First-principles data

Crystal	Symmetry	System	Method	Remark	Result	measured
orthorhombic Cu<sub>2</sub>FeSnS<sub>4</sub>	Fmm2	-	LDA	-	magnetic moment per atom 0.00 μ_B/atom	-
In<sub>4</sub>SSe<sub>3</sub>Te<sub>2</sub>	-	free-standing 2D crystal	PBE	-	workfunction 5.39 eV	-
monoclinic Ge<sub>2</sub>Sb<sub>2</sub>Te<sub>5</sub>	Cm	-	WC	-	E<sub>f</sub> -0.06 eV/atom	Ge2Sb2Te5 (layered tetradymite-like, P-3m1): formation enthalpy -96.16 kJ/mol (298 K, silver-saturated, extrapolated from 455-505 K, EMF of galvanic cells)
beta-NaS	P63/mmc	+1.5% biaxial strain in the (11-20) plane	PBE	-	theoretical minimum direct energy gap 1.220 eV	-
CoFe	R-3m	-	MACE-MPA-0 (machine-learned potential)	-	cell volume per atom 11.6 Å^3/atom	CoFe (Pm-3m): volume 11.66 Å³/atom (diffraction)
monoclinic MgZnW<sub>2</sub>O<sub>8</sub>	P2	ε_[001] = -1.2%, uniaxial	PBE	-	theoretical band-gap energy 3.08 eV	-
monoclinic Li<sub>4</sub>SiCO<sub>6</sub>	C2	-	LAK	doubtful: it includes the strain energy of another functional's geometry	E<sub>f</sub> -2.20 eV/atom	-
monoclinic MnCoB<sub>8</sub>	P2/m	+3% (001) biaxial strain	rSCAN	-	electronic density of states near the Fermi level (within about 0.2 eV) 0.204 states/eV per atom; spin polarization P close to the Fermi level 24.85 %; highest spin magnetic moment among all atomic sites 0.807 Bohr magnetons	-